First-principles data

r²SCAN+rVV10 predicts that YGaTe3 [Cmc21] has a bulk modulus of 26 GPa.
r²SCAN gives ScV2Ga4 [I4/mmm] a bulk modulus of 110 GPa.
r²SCAN gives ZnAlSbTe [R3m] a bulk modulus of 52 GPa.
r²SCAN gives Ag3Cl2F [I4/mmm] a bulk modulus of 51 GPa.
r²SCAN+U predicts that Mn2GaO2(BO3) [Pbam] has a bulk modulus of 170 GPa.
r²SCAN gives ZrZn [Pm-3m] a bulk modulus of 115 GPa.
r²SCAN gives YCuTe2 [P2/m] a bulk modulus of 47 GPa.
r²SCAN predicts that Y3Pd4As4 [Immm] has a bulk modulus of 116 GPa.
r²SCAN gives Ti2BC [Cmcm] a bulk modulus of 226 GPa.
r²SCAN predicts that Sc2S3 [Fddd] has a bulk modulus of 62 GPa.
r²SCAN gives FeVO4 [Cmcm] a bulk modulus of 100 GPa. As measured, FeVO4 (P2/c) has a bulk modulus of 174 GPa (high-pressure powder XRD).
r²SCAN+rVV10 gives wurtzite LiBr [P63mc] a bulk modulus of 22 GPa. When LiBr (rocksalt, Fm-3m) is measured, the bulk modulus is 23.8 GPa (293 K).
r²SCAN+rVV10 predicts that zinc-blende MgTe has a bulk modulus of 38 GPa.
PBEsol predicts that MoCoB [Pnma] has a bulk modulus of 333 GPa.
r²SCAN predicts that rutile GeO2 [P42/mnm] has a bulk modulus of 252 GPa. Measurements on GeO2 (P42/mnm) find a bulk modulus of 265 GPa (rutile, single crystal, isothermal, K' assumed 4, diamond anvil cell XRD).
r²SCAN gives Zr2Ni2In [P4/mbm] a bulk modulus of 139 GPa.
r²SCAN predicts that La2IrO6 [P21/c] has a bulk modulus of 81 GPa.
r²SCAN gives Zn2GeSiP4 [I-4] a bulk modulus of 89 GPa.
r²SCAN+U predicts that Fe9Ti7O24 [P1] has a bulk modulus of 189 GPa.
r²SCAN gives CaGeN [C2/m] a bulk modulus of 72 GPa.
r²SCAN+U gives SrCaFe4O7 [Cc] a bulk modulus of 97 GPa.
r²SCAN gives V8Mn2Fe [C2/m] a bulk modulus of 89 GPa.
r²SCAN gives ZnBe3Se4 [P-43m] a bulk modulus of 76 GPa.
r²SCAN+rVV10 gives Rb2Th2Te5 [Cmce] a bulk modulus of 32 GPa.
r²SCAN gives Ca5Ir3O12 [P-62m] a bulk modulus of 135 GPa.
r²SCAN+U predicts that NpTi2O6 [C2/m] has a bulk modulus of 164 GPa.
r²SCAN gives Mg5Ta3N8 [R-3m] a bulk modulus of 212 GPa.
r²SCAN gives antifluorite Ag2Te [Fm-3m] a bulk modulus of 56 GPa. In the lab, Ag2Te (monoclinic beta-Ag2Te, P21/c) shows a bulk modulus of 66.48 GPa (powder, 300 K, high-pressure XRD).
r²SCAN gives Sr2Zn3Si [Imm2] a bulk modulus of 44 GPa.
r²SCAN gives CaPo [Fm-3m] a bulk modulus of 35 GPa.
r²SCAN gives MgB2O4 [I-4] a bulk modulus of 179 GPa.
r²SCAN gives Ba2Mg3H10 [C2/m] a bulk modulus of 41 GPa.